Within r2SCAN, Sc2WFeOs4B2 in P4/mbm is found to have a density of 13.84 g/cm³, an energy above competing phases of 19 meV/atom, a cohesive energy of 7.01 eV/atom and a states at Fermi level of 0.20 per eV per atom.
Within PBEsol, FeTi3N2 in P63/mmc is found to have a formation energy of -1.3 eV/atom.
BaAuGaSe3 (barium gold gallium selenide) in C2/m, #12 was studied in r2SCAN, where its density equals 6.24 g/cm³, its energy above competing phases equals 43 meV/atom and its cohesive energy equals 3.78 eV/atom.
Within r2SCAN+U, CuVF4 (copper vanadium fluoride) in Immm, #71 is found to have a formation energy of -2.3 eV/atom.
NiNb2N4 (nickel niobium nitride) in Pmc21, #26 was studied in r2SCAN, where its density equals 6.37 g/cm³, its energy above competing phases equals 163 meV/atom and its cohesive energy equals 5.90 eV/atom.
Cr3S4 (chromium sulfide) in Fd-3m, #227 was studied in r2SCAN, where its largest atomic moment equals 3.24 μB, its magnetisation equals 0.91 T, its size of the spin polarisation at Fermi level equals 100 % and its lead of parallel spins over the best other order equals 48 meV per magnetic atom. When Cr3S4 (monoclinic, C2/m) is measured, the ordered moment is 2.3 μB (for Cr, neutron diffraction).
SrLaCrRuO6 in P2/c, #13 was studied in r2SCAN, where its calculated least direct gap equals 0.55 eV.
Cu3Re2O10 (copper rhenium oxide) in R-3m, #166 was studied in r2SCAN+U, where its bulk modulus equals 19 GPa.
Y4RhPt6Ge6 (yttrium rhodium platinum germanide) in Im-3m, #229 was studied in revTPSS, where its net magnetic moment equals 0.0 μB/atom.
The (111) surface of Rh5BeAl4 in P4/mmm was studied in r2SCAN, where its work function equals 4.7 eV.
Within r2SCAN+D4, P4S10 in R3, #146 is found to have a density of 1.75 g/cm³ and an energy above competing phases of 28 meV/atom. In the lab, P4S10 (P-1) shows a density of 2.03 g/cm³ (given as relative density).
Ti3Cr3SnGeSi in P-6, #174 (double counting: fixed, bands: pbesol, kelvin: 600) was studied in PBEsol+DMFT at 600 K with a fixed double counting, paramagnetic, where its paramagnet's gap by DMFT equals 0.0 eV, its mass enhancement by DMFT equals 2.53, its electronic heat capacity coefficient γ by DMFT, per formula unit equals 94.6 mJ/(mol K²), its lasting local moment by DMFT equals 1.59 μB and its instantaneous local moment by DMFT equals 2.56 μB.
Within r2SCAN, intermetallic Ba2Ni3 in P-3m1, #164 (remark: the magnetic order is undecided) is found to have a net magnetic moment of 0.1 μB/atom.
ZnV4O9 in P4/n was studied in r2SCAN+U, where its formation energy equals -2.3 eV/atom.
Within r2SCAN+rVV10, eta-Mn3N2 in I4/mmm, #139 is found to have a largest atomic moment of 3.36 μB, a magnetisation of 0.00 T, a size of the spin polarisation at Fermi level of 0.00 % and a lead of parallel spins over the best other order of -257.9 meV per magnetic atom. When it is measured, the ordered moment is 3.4 μB (for Mn, 11 K, neutron powder diffraction).
Within r2SCAN, K2BaBi3MnFe5O15 in Pmmn, #59 is found to have a shear modulus of 58 GPa and a Young's modulus of 150 GPa.
Within r2SCAN+rVV10, the (010) surface of intermetallic KHgSn in C2/m, #12 is found to have a work function of 3.2 eV.
MgAl2O4 (magnesium aluminum oxide) in R-3m, #166 was studied in r2SCAN, where its density equals 3.26 g/cm³, its energy above competing phases equals 169 meV/atom and its cohesive energy equals 5.98 eV/atom. Experimentally, MgAl2O4 (Fd-3m) has a cohesive energy of 6.101 eV per atom. Experimentally, MgAl2O4 (spinel, Fd-3m) has a density of 3.58 g/cm³.
VMoCoAgZnSi in P-1, #2 was studied in r2SCAN, where its volume equals 14 Å³/atom.
Within r2SCAN+U, Cu3WO6 in Pa-3 is found to have a bulk modulus of 134 GPa.
Within r2SCAN+U, Fe3GaO4F4 in Pm, #6 is found to have a largest atomic moment of 3.93 μB, a magnetisation of 0.45 T and a lead of parallel spins over the best other order of -147 meV per magnetic atom.
SiO2 in P2/m was studied in r2SCAN, where its bulk modulus equals 222 GPa. Experiment gives SiO2 (amorphous, silica glass) a bulk modulus of 37 GPa.
Within r2SCAN, the (010) surface of Be2Al4GeSiN8 in P1, #1 is found to have a surface energy of 1.8 J/m2.
Within r2SCAN, CaGaSb2 (calcium gallium antimonide) in Pmc21, #26 is found to have a density of 5.00 g/cm³, an energy above competing phases of 42 meV/atom, a cohesive energy of 3.13 eV/atom and a states at Fermi level of 0.10 per eV per atom.